Calculations on BInN2 (P-4m2) with LDA yield a conduction-band effective mass of 0.18 m_e.
Calculations on BGaP2 (R3m) with PBE+D3(BJ) yield a conduction-band effective mass of 0.32 m_e.
With PBEsol, we obtain for zinc-blende ZnSe (F-43m) (+1.5% biaxial strain in the (001) plane, other dimensions held) a conduction-band effective mass of 0.09 m_e. When unstrained ZnSe (F-43m) is measured, the electron mass is 0.16 m_e (298 K, density-of-states).
With PBEsol, we obtain for O3SeSr4 (Pm-3m) a conduction-band effective mass of 0.45 m_e.
With LDA, we obtain for BaCuSF (P4/nmm) a conduction-band effective mass of 0.48 m_e.
Calculations on CCdS3 (R-3c) with LDA yield a conduction-band effective mass of 0.48 m_e.
Calculations on ordered Mg0.25Zn0.75Te (I-42m) with PBEsol yield a conduction-band effective mass of 0.11 m_e.
With LDA (VWN), we obtain for frankdicksonite (BaF2) (at a pressure of 7.5 GPa) a conduction-band effective mass of 0.47 m_e.
With PBE, we obtain for BiS2Tl (R-3m) (remark: doubtful: the gap is so narrow that the bands may be inverted) a conduction-band effective mass of 0.13 m_e.
Calculations on CaO4Zn3 (P-43m) with PBE yield a conduction-band effective mass of 0.25 m_e.
With PBE, we obtain for zinc-blende AlP (F-43m) (under biaxial strain of +1.5% in the (001) plane) (remark: doubtful: the result may have an error that comes from the set-up or the analysis) a conduction-band effective mass of 0.36 m_e.
With LDA, we obtain for BeO4S (I-4) (under biaxial strain of -2.4% in the (001) plane) a conduction-band effective mass of 0.61 m_e.
Calculations on ordered Sc0.5Ga0.5N (P3m1) (at the lattice parameters of ScInN2) with PBE yield a conduction-band effective mass of 0.17 m_e.
Calculations on AlBN2 (P-4m2) (under biaxial strain of -2% in the (110) plane) with r2SCAN yield a conduction-band effective mass of 0.40 m_e.
With PBE+D3(BJ), we obtain for BeTe (F-43m) (-0.5% uniaxial strain along [111]) a conduction-band effective mass of 0.29 m_e.
With LAK, we obtain for GaN3ScY (P3m1) (at the lattice parameters of YScInN3) a conduction-band effective mass of 0.45 m_e.
Calculations on ordered Mg0.5Zn0.5Se (P3m1) with rSCAN yield a conduction-band effective mass of 0.16 m_e.
With PBE, we obtain for matlockite-type BaFI a conduction-band effective mass of 0.52 m_e.
With WC, we obtain for ordered K0.5Na1.5O (Pn-3m) a conduction-band effective mass of 0.34 m_e.
Calculations on rutile SnO2 (P42/mnm) (-1.5% biaxial strain in the (001) plane) with mBJ yield a conduction-band effective mass of 0.29 m_e. Measurements on unstrained SnO2 (P42/mnm) find an electron mass of 0.3 m_e (density-of-states).
With r2SCAN, we obtain for tetragonal BaO2 (I4/mmm) (at a pressure of 2.5 GPa) a conduction-band effective mass of 0.53 m_e.
Calculations on BeH2 (P3121) with PBEsol yield a conduction-band effective mass of 0.58 m_e.
Calculations on antifluorite K2S with PBEsol yield a conduction-band effective mass of 0.35 m_e.
Calculations on BN (F-43m) (at 2 GPa) with RPBE yield a conduction-band effective mass of 0.39 m_e.
With LDA, we obtain for AlB2N2P (I-4m2) a conduction-band effective mass of 0.33 m_e.
Calculations on LiF (Fm-3m) (+1.5% uniaxial strain along [001], other dimensions held) with r2SCAN yield a conduction-band effective mass of 0.85 m_e.
With PBEsol, we obtain for HfNiGe (F-43m) a conduction-band effective mass of 0.60 m_e.
Calculations on B2NP (P3m1) with GFN1-xTB (tight binding) yield a conduction-band effective mass of 0.74 m_e.
Calculations on ordered LiI0.75Cl0.25 (Pm-3m) with PBEsol yield a conduction-band effective mass of 0.38 m_e.
Calculations on wurtzite ZnS (P63mc) (-2% biaxial strain in the (0001) plane) with PBEsol yield a conduction-band effective mass of 0.18 m_e. Experiment gives unstrained ZnS (P63mc) an electron mass of 0.28 m_e (experimental value quoted from Madelung's 1992 compilation).
Calculations on CaP2Zn2 (P-3m1) with RPBE+D3 yield a conduction-band effective mass of 0.34 m_e.
With LDA, we obtain for antifluorite K2Te (+2% biaxial (001) strain at constant perpendicular cell length) a conduction-band effective mass of 0.28 m_e.